Calculated properties

At the vdW-DF2 level, pyrrole adsorbed on TiN(111), with a full layer of O in the places of the next N (coverage 1.08 per nm², intact) (remark: not checked against measurements; an idealized termination; a bond of the surface opens) shows an adsorption energy (negative if bound) of -0.98 eV.

According to r²SCAN+rVV10, polar Pca2₁ ZrO₂ containing Pb on 6.25% of cation sites together with compensating O-site vacancies on 3.12% of O sites (fully relaxed, one Zr₃₀Pb₂O₆₂ SQS, uniform shift-across (SA) switching path through Pbcm, O passing through the cation planes) has an average relative displacement of anions and cations on polarization reversal of 0.670 Å and a mean effective charge of an anion over its switching displacement of -2.07 e.

At the harmonic transition-state theory on rev-vdW-DF2 level, the H-transfer step from adsorbed CF₃CHO to the Ir(211) surface, CF₃CHO* → CF₃CO* + H* (remark: this method missed its lab check on barriers) shows a log10 k_f(200 °C) in s⁻¹ of 11.4, a log10 k_f(300 °C) in s⁻¹ of 11.7, a log10 k_f(400 °C) in s⁻¹ of 11.9, a lg(k_rev/s⁻¹) at 300 °C, site-normalised, unit coverages of 5.7 and a log10 of the probability of reaction per surface impingement from the gas at 300 °C of 0.0.

At the HSE06 (partly with r²SCAN force constants) + T-matrix and Boltzmann transport level, Sb_B in c-boron arsenide (uncharged defects, concentration 1×10^20 cm^-3) (remark: the same calculation in r2SCAN missed its lab check; rough, as its electronic state depends on the k-points; rough, as an atom is too loosely held to be harmonic; the force constants are rough) shows a κ_L reduction at 300 K of 94 % and an increase in thermal resistivity at 300 K of 10 m K/kW.

At the rev-vdW-DF2 level, decomposition of surface-bound SiI to I* and Si* on Si-terminated NiSi₂ (111) (remark: not checked against measurements) shows a reaction energy E_rxn, non-interacting separate adsorbates of -0.41 eV.

According to harmonic transition-state theory on r²SCAN+rVV10//rev-vdW-DF2, the reaction Ru(acac)* → Ru* + acac* on Al-terminated RuAl(100) (acac: acetylacetonate) (remark: the same calculation in rev-vdW-DF2 missed its lab check on barriers; no saddle, and the path may rise further) has a log10 k_f(200 °C) in s⁻¹ of 5.7, a log10 k_f(300 °C) in s⁻¹ of 7.0 and a log10 k_f(400 °C) in s⁻¹ of 7.8.

According to DFT (r2SCAN), molybdenum nickel boride (Mo₂NiB₂) (Immm) (lattice parameters a < b < c) has a lattice constant a of 3.177 Å, a cell length b of 4.540 Å and a lattice parameter c of 7.078 Å. When it is measured, a = 3.18, b = 4.55, c = 7.07 Å (diffraction, on the paper's own axes).

According to r²SCAN+rVV10, Mo-substituted orthorhombic Pca2_1 ZrO₂ (Mo on 6.25% of cation sites) compensated by vacancies on 3.12% of cation sites (zero pressure, single Zr₂₉Mo₂O₆₄ SQS realization, uniform (no nucleation or domain walls) switching through the tetragonal phase) (remark: this method missed its lab check; real films switch at far lower fields) has an intrinsic coercive field from the maximum slope of the switching path, forward of 9.5 MV/cm and an intrinsic E_c from the steepest slope of the path (backward) of 7.4 MV/cm.

At the DFT (r2SCAN) level, Si (Fd-3m) (in tension along [100], other stresses relaxed) shows a lateral strain normal to both the tensile axis and [010] at 1% elongation of -0.3 %, a lateral strain normal to both the tensile axis and [010] at 2.5% elongation of -0.6 %, a lateral strain normal to both the tensile axis and [010] at 5% elongation of -1.2 %, a lateral strain normal to both the tensile axis and [010] at 7.5% elongation of -1.7 %, a lateral strain normal to both the tensile axis and [010] at 10% elongation of -2.1 % and a lateral strain normal to both the tensile axis and [010] at 12.5% elongation of -2.5 %.

At the DFT (r2SCAN) level, InGaZnO₄ (space group R3m) doped with 1.4×10²¹ cm⁻³ Nb on 11.1% of the Zn sites (layered Ga/Zn ordering, periodically repeated neutral impurities, r2SCAN lattice of the pure host crystal, spin-orbit coupling not included) (remark: not checked against measurements) shows an E_F − E_C (rigid-band approximation, undoped host at the same electron concentration) of 1.338 eV and a rigid-band density of states at the Fermi level of the undoped host at the same electron concentration of 2.1e+21 per eV per cm³.

At the transition-state theory on rev-vdW-DF2//r²SCAN+rVV10 (no better than guessing on published processes) level, the initial uptake of HfCl4 after the inhibitor thiophene (100 Pa; a full layer wherever it stays) on clean (0001) surface of ruthenium in comparison with amorphous HfO₂ bearing 6.7 OH per square nanometer (P_prec = 10 Pa) (remark: this method missed its lab check on sticking probabilities; first steps on ideal surfaces, not a film's selectivity; one patch of a glass that a learned potential made; the limits are for a further step that takes 1 s or no time; this approach missed its lab check on selectivity; uptake on HfO2 may be too high; uptake on Ru(0001) is rough) shows a log10 uptake-rate ratio, Ru(0001) over HfO₂, at 150 °C (lower bound) of -8.0, a log10 uptake-rate ratio, Ru(0001) over HfO₂, at 250 °C (lower bound) of -9.7, a log10 uptake-rate ratio, Ru(0001) over HfO₂, at 350 °C (lower bound) of -10.9, an upper bound for the uptake rate on Ru(0001) relative to that on HfO₂, as log10, at 150 °C of 0.0, an upper bound for the uptake rate on Ru(0001) relative to that on HfO₂, as log10, at 250 °C of 0.0 and an upper bound for the uptake rate on Ru(0001) relative to that on HfO₂, as log10, at 350 °C of -0.2.

According to PBEsol on rescaled r²SCAN geometries, a free-standing 0.92 nm diameter [110] nanowire of TaP (I41md) (20 atoms per repeat, as Ta10P10) has a density of states at the Fermi level of 0.498 states/(eV atom).

According to scalar-relativistic LDA, an isolated neutral Nb–I atom pair (unrestricted formalism, lowest electronic state obtained) (remark: unlike r2SCAN's) has a net unpaired electron count at an internuclear distance of 0.6 Å of 2, a net unpaired electron count at an internuclear distance of 1.1 Å of 0.00, a net unpaired electron count at an internuclear distance of 1.5 Å of 2, a net unpaired electron count at an internuclear distance of 1.6 Å of 2 and a net unpaired electron count at an internuclear distance of 1.8 Å of 2.

At the DFT (r2SCAN) level, La₄Rh₃ (I-43d) (r2SCAN-relaxed structure) shows a specific Sharvin conductance, (001) plane of 0.295 ×10¹⁵ S/m², a specific Sharvin conductance, (110) plane of 0.296 ×10¹⁵ S/m² and a specific Sharvin conductance, (111) plane of 0.292 ×10¹⁵ S/m².

At the PW6B95-D3(BJ)//ωB97X-D3(BJ) level, the gas-phase oxidative addition Ir(acac)(cod) + HI → IrH(acac)(cod)I (acac: acetylacetonate, cod: 1,5-cyclooctadiene) (remark: the same calculation in ωB97M-V missed its lab check on activation energies) shows an activation enthalpy ΔH‡ at 298 K for the singlet pathway from isolated reactants of -19.0 kJ mol⁻¹.

At the DFT-PBEsol level, zirconia (ZrO₂) (P4₂/nmc) (tetragonal structure, in shear on (010) along [001], other stresses relaxed) (remark: the same calculation in r2SCAN missed its lab check) shows an ideal shear strength τ_max (first peak of true stress vs. strain) of 1.05 GPa.

At the r²SCAN+rVV10 level, a freestanding (100)-oriented rutile SnO₂ (P42/mnm) film 10 cation layers thick (zero adsorbate coverage) (remark: not checked against measurements) shows a CN_eff (cation layer 1 from the surface, two-face average) of 4.9, a CN_eff (cation layer 2 from the surface, two-face average) of 6.0, a CN_eff (cation layer 3 from the surface, two-face average) of 6.0, a CN_eff (cation layer 4 from the surface, two-face average) of 6.0 and a CN_eff (cation layer 5 from the surface, two-face average) of 6.0.

According to r²SCAN on r²SCAN+rVV10 geometries, a C atom (bonded to 3 H and C; one of 3 alike) of intact adsorbed (2,4-dimethylpentadienyl)(ethylcyclopentadienyl)ruthenium on (0001) face of ruthenium with 25% of its hcp hollows filled by oxygen in a 2×2 superstructure (surface coverage 0.99 nm⁻²) has an atoms-in-molecules (AIM) charge on C in the ground state of 0.01 e and a range of initial-state C 1s core-level shifts among like atoms (max − min) of 0.44 eV.

According to r²SCAN+rVV10, the 180° domain boundary on (21-30) in wurtzite CuI (an IDB* broken by a kink at every 2.5 cells, which steps forward by shifting these kinks along, with both directions across the polar axis strained by +3%) (remark: not checked against measurements; small changes of the gap are unreliable) has a calculated VBM–CBM gap (of a single domain, on the supercell's k-mesh) of 1.65 eV, a calculated VBM–CBM gap (with the walls, on the supercell's k-mesh) of 1.64 eV, a VBM shift relative to a single domain of -0.04 eV and a conduction-band edge shift relative to a single domain of -0.05 eV.

According to ωB97M(2)//PBE0-D3(BJ), the gas-phase reaction Si(NMe2)3(NEtMe) → SiH(NMe2)3 + MeN=CHMe (remark: not checked against measurements) has an enthalpy of activation, ΔH‡, at T = 298 K for one step of 311.5 kJ mol⁻¹.

At the HSE06 on r²SCAN+rVV10 geometries level, an isolated slab with 3 metal-atom layers built from bulk P21/c HfO₂ in the (-111) orientation (4 H₂O adsorbed on each surface per 44 Å² cell) (remark: this method missed its lab check; some molecules are loosely bound and turn easily; sensitive to the arrangement of H; the k-mesh can miss a band edge) shows a bulk-referenced IP of the surface with the higher vacuum energy of 6.19 eV and an IE from the bulk valence band edge (lower-E_vac face) of 6.15 eV.

According to r²SCAN-D4/SMD//B3LYP-D4, the GeH₂(GeH₃)-H + CH3CO3H reaction (Ge–H oxidation in water, Ge cluster model) (3 additional explicit water molecules, 1 M etchant, single-step oxidation) (remark: this method missed its lab check; the change with temperature is unreliable; B3LYP-D4 and ωB97M-V disagree, so the saddle may be misplaced; ωB97M-V's barriers for Ge and SiGe are far above those from measured etch rates) has a log10 of the Eyring rate constant per bond (s⁻¹) at 80 °C and 1 M etchant of 1.5.

At the LAK on r²SCAN geometries level, an O atom (bonded to 3 In and 1 Zn; 3.32 Å from the defect) at interstitial H (charge -1; as H on metal; nearest metals Zn at 1.7 Å, Zn at 1.8 Å, In at 2.6 Å, In at 2.9 Å and Ga at 3.0 Å) in amorphous In-Ga-Zn oxide (In:Ga:Zn = 5:1:6) (remark: such values missed their lab check; a learned potential made the glass; usually not the lowest form at this charge) shows a ¹⁷O quadrupole coupling C_Q (eQV_zz/h) of -2.41 MHz.

According to r²SCAN-D4//ωB97X-D3(BJ), gaseous Zn(CH2Ph)Cl (name: (benzyl)chlorozinc) (remark: this method's mean absolute error is over its lab check's limit) has a vertical ionisation energy (VIE) of 8.32 eV.